DFT results

PET-OMat-S+D3(BJ) (machine-learned potential) run on Bi2Sb2S3Te3 in Cm finished: mean atomic volume = 28.7 Å³ per atom
LDA run on CsK3Ag4O4 in Imm2 finished: mean atomic volume = 21.8 Å³ per atom
PBE run on L12 AgPt3 in Pm-3m finished: mean atomic volume = 16.0 Å³ per atom; vs measured: volume 14.83 Å³/atom (diffraction)
PBEsol run on MgHfO3 in I4/mcm finished: mean atomic volume = 12.0 Å³ per atom
PBEsol run on MgCdZn2O4 in Cm finished: mean atomic volume = 12.9 Å³ per atom
PBEsol run on ScVGe2Si2 in Amm2 finished: mean atomic volume = 15.3 Å³ per atom
MACE-MPA-0+D3(BJ) (machine-learned potential) run on Cu2InAlO4 in P-3m1 finished: mean atomic volume = 11.9 Å³ per atom
LAK run on Al4GaAsSb4 in Cm finished: mean atomic volume = 29.3 Å³ per atom
PBEsol run on SnSi5 in P2/m finished: mean atomic volume = 22.1 Å³ per atom
PBE run on Si finished: mean atomic volume = 20.4 Å³ per atom; vs measured: volume 20.02 Å³/atom (300 K, diffraction)
PBEsol run on Ni2Ag3 in C2/m finished: mean atomic volume = 14.1 Å³ per atom
PET-MAD-S 1.6 (machine-learned potential) run on B2 AlCo in Pm-3m finished: mean atomic volume = 11.2 Å³ per atom